Calculated properties

According to r²SCAN, the (031) surface of Ta3Co3GaSb2 (Imm2) (no spin) has a specific surface energy of 1.84 J m-2.

At the r²SCAN level, Co3Ir2Ga4Al (C2/m) shows a formation energy per atom of -0.39 eV/atom.

At the r²SCAN level, Ta$_2$GeB$_3$ (#63) shows a volumetric mass density of 11.97 g cm⁻³, an energy relative to the most stable decomposition products of 157 meV/atom, a cohesive energy of 6.91 eV/atom and an electronic density of states at the Fermi level N(E$_F$) of 0.32 per eV per atom.

At the GGA-PBEsol level, the (010) surface of AgMgIn2V3O12 (C2/c) shows a specific surface energy of 0.62 J m-2.

Experiment gives PdBi (P63/mmc) a volume of 22.04 Å³/atom (diffraction). At the r²SCAN level, PdBi (P63/mmc) shows a V/N of 22.6 A^3/atom.

At the HSE level, BaCuSF (P4/nmm) shows a V/N of 19.2 A^3/atom.

At the r²SCAN level, Ba3Ti14N21 (R3) shows a formation energy per atom of -1.60 eV/atom.

At the r²SCAN level, Ni$_4$ScSi (#65) shows a shear modulus G of 86 GPa and a Young's modulus (Y) of 224 GPa.

According to r²SCAN, Rh$_7$Ru$_5$ (#166) has an incompressibility of 303 GPa.

At the r²SCAN level, Ag2MgO4 (I41/a) shows a volumetric mass density of 6.34 g cm⁻³, an energy relative to the most stable decomposition products of 89 meV/atom and a cohesive energy of 3.53 eV/atom.

At the LDA against the same mixture relaxed again level, ordered TiFe$_2$Sn$_{0.5}$Si$_{0.5}$ (#123) (compare: mixture) shows a LDA energy relative to the mixture of competing phases of -97 meV/atom.

According to r²SCAN, Ru$_2$B$_3$ (#194) has a formation energy per atom of -0.36 eV/atom.

At the r²SCAN level, AlInO$_3$ (#194) shows a theoretical smallest valence-to-conduction band separation at the same k-point of 3.35 eV and a theoretical E$_g$ (with SOC) of 3.04 eV.

According to r2SCAN+rVV10, YSiTe$_3$ (#2) has an incompressibility of 20 GPa.

At the r²SCAN level, Li13Zn4N7 (R3m) shows a net magnetization of 0.00 μB/atom.

According to r2SCAN+rVV10, majindeite (Mo$_3$Mg$_2$O$_8$) has a net magnetization of 0.00 μB/atom.